Computed values

Formula; Space group; System; Method; Result; observed
K2O4W; #12; neutral O vacancy (site 1 of 3), 28-atom supercell; r²SCAN; "computed widest gap near the Fermi level 2.935 eV; computed gap between filled and empty levels 2.935 eV"; -
CuLa4LiO8; #65; neutral F interstitial, 28-atom supercell; optB88-vdW; "computed widest gap near the Fermi level 1.026 eV; computed gap between filled and empty levels 0.000 eV"; -
Li2MoO6Zr; #146; -; PBEsol; "computed widest gap near the Fermi level 3.151 eV; computed gap between filled and empty levels 3.151 eV"; -
B3As2Sb; Cm; S substituting for As (site 1 of 3), 1 in 12; PBE0@PBE; "computed widest gap near the Fermi level 1.391 eV; computed gap between filled and empty levels 1.391 eV; net spin moment of the cell 0.999 μB; largest spin moment on one atom 0.123 μB"; -
GaInO3; #155; -; HSE06@PBE; "computed widest gap near the Fermi level 3.273 eV; computed gap between filled and empty levels 3.273 eV"; GaInO3 (β-Ga2O3 type, C2/m): band gap = 3.3 eV (approximate)
Al5AsGaP5; #25; neutral P-on-Al antisite defect (next to 4 P), 24-atom supercell; HSE06; "computed widest gap near the Fermi level 0.808 eV; computed gap between filled and empty levels 0.155 eV; largest spin moment on one atom 0.000 μB"; -
B2PN; P-4m2; -; B3LYP; "computed widest gap near the Fermi level 2.187 eV; computed gap between filled and empty levels 2.187 eV"; -
Ga2SeTe; -; two-dimensional structure; LDA; "computed widest gap near the Fermi level 1.167 eV; computed gap between filled and empty levels 1.167 eV"; -
2H-S2W; -; neutral S-on-W antisite defect, 24-atom supercell; rev-vdW-DF2; computed widest gap near the Fermi level 0.334 eV; undoped S2W (2H, P63/mmc): band gap = 1.35 eV (bulk)
ε-InSe; P-6m2; -; PBE+D2; "computed widest gap near the Fermi level 0.683 eV; computed gap between filled and empty levels 0.683 eV"; band gap = 1.31 eV (4 K, near-band-edge photoluminescence peak)
Br5CsPb2; #140; neutral Cs vacancy, 32-atom supercell; LDA; "computed widest gap near the Fermi level 2.849 eV; computed gap between filled and empty levels 0.000 eV"; undoped Br5CsPb2 (tetragonal layered, I4/mcm): optical gap = 3.4 eV (single crystal, UV-vis absorption)
GeBi2Sb2Te7; P-3m1; neutral Te interstitial, 36-atom cell; rev-vdW-DF2; "computed widest gap near the Fermi level 0.271 eV; computed gap between filled and empty levels 0.271 eV"; -